LuSiS in P4/nmm; r²SCAN; V/N: 18.9 Å³/atom
Be$_3$Li$_2$Te$_4$ in P$\bar{4}$m2; r2SCAN+rVV10; V/N: 22.1 Å³/atom
LuRh3O6 in C2/m; r²SCAN; V/N: 12.1 Å³/atom
BeNaSb in P6$_3$/mmc; r²SCAN; V/N: 23.1 Å³/atom; vs observed: volume 23.10 Å³/atom (diffraction)
Mg4Pd5As4 in P-43m; r²SCAN; V/N: 17.6 Å³/atom
TlCaP in P6$_3$/mmc; r2SCAN+rVV10; V/N: 24.0 Å³/atom
Ru$_2$Tc$_2$AcGe$_2$ in Cmmm; r²SCAN; V/N: 17.9 Å³/atom
SnPb$_2$F$_6$ in P2/c; r2SCAN+rVV10; V/N: 16.4 Å³/atom
KPtB in Cmce; r²SCAN; V/N: 21.7 Å³/atom
ScYK$_2$O$_4$ in C2/m; r²SCAN; V/N: 14.8 Å³/atom
ordered CdSiSb$_{0.5}$As$_{1.5}$ in C2; HSE06; V/N: 25.4 Å³/atom
Pd2SbPo in P-6m2; r²SCAN; V/N: 22.2 Å³/atom